formula	symmetry	system	theory	remark	result	expt.
cubic La7Tl	Fm-3m	-	mBEEF	-	N(E) within ~0.2 eV of EF 1.326 states/eV per atom	-
tetragonal In2TaTi3	P4/mmm	under an applied pressure of 5 GPa	PBEsol	without LO-TO splitting	ω_max(Γ) 262 cm^-1	-
Cd2SnSiAs4	I-42m	+3.6% uniaxial strain along [100]	MACE-MPA-0 (machine-learned potential)	-	total energy per atom referenced to zero strain 3.433 meV/atom; uniaxial stress (tension positive) 1.174 GPa	-
orthorhombic Ag2K	Imma	in the KIn2 lattice	r2SCAN	-	lowest q = 0 optical phonon frequency ν_opt (minus sign if imaginary) -33.19 cm^-1	-
tetragonal O6RuSr2Zn	I4/m	-	HSE06	doubtful	calculated energy band gap 0.68 eV	-
tetragonal AlAs5Ga2In2	I-4m2	-	optB88-vdW	-	mean atomic volume 26.3 Å³ per atom	-
orthorhombic AlGaNP	Pmc21	-	HSEsol	-	calculated energy band gap 1.01 eV	-
monoclinic I4InNaRb2	P2/m	(100) biaxial strain, ε = -1.5%	PBEsol	without LO-TO splitting	ω_max(Γ) 118 cm^-1	-
orthorhombic CN2Ti2V	Imm2	-	r2SCAN	-	crystal density 5.517 g/cc; mean nearest-neighbour (NN) spacing 2.077 angstrom; lattice constant a 2.979 angstrom; cell parameter along the b axis 4.214 angstrom; length of lattice vector c 8.952 angstrom; average of the 6 shortest interatomic distances from the V site 2.105 angstrom	-
Ag3BiTe4	I4/mmm	on the lattice of In3BiTe4	r2SCAN	without LO-TO splitting	ω_max(Γ) 83 cm^-1	-
monoclinic LiO8	C2	-	PBEsol	-	mean atomic volume 10.3 Å³ per atom	-
orthorhombic B2ReTi	Amm2	-	PBEsol	-	vt (polycrystal) 4.424 km s⁻¹; θD from the mean sound velocity 681.1 K	-
orthorhombic BaCaSe4Sr2	Cmmm	-	LDA (VWN)	doubtful: it includes the strain energy of another functional's geometry	mixing energy relative to Ba3CaSe4 and Sr3CaSe4 in the Cmmm structure -4.1 meV/atom	-
ferroelectric LiNbO3	R3c	+2.4% shear strain between [0001] and [1-100]	PBEsol	without LO-TO splitting	ω_max(Γ) 876 cm^-1	unstrained LiNbO3 (R-3): highest zone-centre phonon = 738 cm⁻¹ (powder, Raman scattering)
orthorhombic CN2NbRu2	Amm2	-	SevenNet-0 (machine-learned potential)	-	lowest q = 0 optical phonon frequency ν_opt (minus sign if imaginary) -127.0 cm^-1	-
HfNiBi	F-43m	+1.5% biaxial strain in the (110) plane	r2SCAN	-	lowest q = 0 optical phonon frequency ν_opt (minus sign if imaginary) 124.2 cm^-1	-
monoclinic SSe2Te3Zn6	C2	-	r2SCAN	-	E_f -0.38 eV/atom	-
hexagonal GaGeLa2Si2	P-6m2	-	PBEsol	-	E_f -0.72 eV/atom	-
AlB2-type vanadium diboride	-	uniaxially strained by +1.5% along [0001]	r2SCAN	-	lowest q = 0 optical phonon frequency ν_opt (minus sign if imaginary) 469.6 cm^-1	-
Ag2Ga2SeTe3	C2	-	HSEsol	-	calculated energy band gap 1.22 eV	-
orthorhombic ordered BaSe0.75Te0.25	Pmmm	-	DSH	-	calculated energy band gap 3.27 eV	-
orthorhombic AuGaTiZn	Pmmm	-	SG4	-	mean atomic volume 15.3 Å³ per atom	-
rhombohedral CuSr	R-3m	uniaxially strained by -3% along [0001]	SevenNet-l3i5 (machine-learned potential)	without LO-TO splitting	ω_max(Γ) 195 cm^-1	-
orthorhombic Pd2W	Immm	(001) biaxial strain, ε = +2%	AM05	-	mean atomic volume 14.8 Å³ per atom	-
monoclinic Cu4Ga2Ni5Pt	C2/m	-	HSEsol	doubtful: it relaxed to a cell whose proportions differ from the given one's by over 8%	N(E) within ~0.4 eV of EF 0.280 states/eV per atom; mixing energy relative to Ni3Cu2Ga and Pt3Cu2Ga in the Cmmm structure 21.61 meV/atom	-
orthorhombic Al2GaInSb4	Amm2	-	PET-OMat-S (machine-learned potential)	-	bulk modulus B 44 GPa	-
rhombohedral O6SeTe	R-3	uniaxially strained by +2.4% along [0001]	PBEsol	-	lowest q = 0 optical phonon frequency ν_opt (minus sign if imaginary) 200.9 cm^-1	-
HfTa2C2	Immm	-	PBEsol	doubtful: it relaxed to a cell whose proportions differ from the given one's by over 8%	mean atomic volume 13.5 Å³ per atom	-
rock-salt InP	Fm-3m	-	TM	-	N(E) within ~0.2 eV of EF 0.511 states/eV per atom; Fermi-surface average of vF 6.907 10⁵ m/s	-
monoclinic AlIn3La2Te6	Cm	-	PBEsol	-	E_f -0.70 eV/atom	-
NbMoSeTe3	P3m1	-	rVV10	doubtful: two programs disagree under rVV10	N(E) within ~0.2 eV of EF 0.538 states/eV per atom	-
monoclinic Pb4SSe2Te	P2/m	-	r2SCAN	-	lowest q = 0 optical phonon frequency ν_opt (minus sign if imaginary) -48.95 cm^-1	-